## hexagonal Ti2AgZnGa2 (space group P-6m2), under 12 GPa
rev-vdW-DF2 results
V/N: 15 Å3/atom

## YMoSi (space group P4/nmm)
DFT-HSE06 results
V/N: 19 Å3/atom

## FrCs4HBr4 (space group I4/m), -1.5% uniaxial strain along [100]
DFT-r2SCAN results
V/N: 47 Å3/atom

## rhombohedral Na2SrPbCl6 (space group R3)
MACE-MPA-0 (machine-learned potential) results
V/N: 30 Å3/atom

## orthorhombic In5N2P2As (space group Imm2)
DFT-PBEsol results
V/N: 21 Å3/atom

## Mo2Ru (space group P4/mmm)
DFT-r2SCAN results
V/N: 15 Å3/atom

## orthorhombic Zn2TeS (space group Pmc21)
DFT (LDA) results
V/N: 22 Å3/atom

## trigonal MgZn2Sb2 (space group P-3m1)
DFT-r2SCAN results
V/N: 23 Å3/atom

## orthorhombic scandium sesquiselenide (space group Pnma), (001) in-plane biaxial strain of +4.5%
DFT (LDA) results
V/N: 21 Å3/atom

## orthorhombic TiW2Pt (space group Ama2)
PET-OMAD-S (machine-learned potential) results
V/N: 15 Å3/atom

## MoAs2 (space group C2/m)
DFT-HSE06 results
V/N: 17 Å3/atom
experiment: MoAs2 (C2): volume 16.77 Å³/atom (diffraction)

## GaBr2I (space group P63/mmc)
DFT-PBEsol results
V/N: 39 Å3/atom